{"compound": "F5MgNi", "space_group": "No. 15", "method": "r²SCAN", "volume [Å³/atom]": 11.3}
{"compound": "NbO3Sc", "space_group": "No. 59", "method": "r²SCAN", "volume [Å³/atom]": 11.4}
{"compound": "Ga", "space_group": "Fm-3m", "experiment": "Ga (Cmcm): volume 18.63 Å³/atom (220 K, diffraction)", "method": "r²SCAN", "volume [Å³/atom]": 17.8}
{"compound": "BIn2", "space_group": "No. 191", "method": "r²SCAN", "volume [Å³/atom]": 19.3}
{"compound": "RuSi3W2", "space_group": "No. 19", "method": "r²SCAN", "volume [Å³/atom]": 13.9}
{"compound": "CuInO", "space_group": "No. 147", "method": "r²SCAN", "volume [Å³/atom]": 14.1}
{"compound": "ZnFeAl2Te6", "space_group": "P1", "system": "no spin", "method": "r²SCAN+rVV10", "volume [Å³/atom]": 29.6}
{"compound": "Cu2PtSi", "space_group": "No. 129", "method": "r²SCAN", "volume [Å³/atom]": 12.7}
{"compound": "CGe", "space_group": "No. 12", "method": "r²SCAN+rVV10", "volume [Å³/atom]": 16.8}
{"compound": "Al2HfTe5", "space_group": "No. 63", "method": "r²SCAN+rVV10", "volume [Å³/atom]": 34.4}
{"compound": "AsO6Sc3", "space_group": "No. 164", "method": "r²SCAN+rVV10", "volume [Å³/atom]": 12.4}
{"compound": "AsNbTi", "space_group": "No. 62", "method": "r²SCAN", "volume [Å³/atom]": 16.7}
{"compound": "O5PtY2", "space_group": "No. 14", "system": "spin-unpolarized", "method": "r²SCAN", "volume [Å³/atom]": 12.6}
{"compound": "TiTa3N6", "space_group": "R3", "method": "r²SCAN", "volume [Å³/atom]": 11.3}
{"compound": "Sc2N", "space_group": "R-3m", "method": "r²SCAN", "volume [Å³/atom]": 16.0}
{"compound": "Br2Fe2S", "space_group": "No. 42", "method": "r²SCAN", "volume [Å³/atom]": 21.7}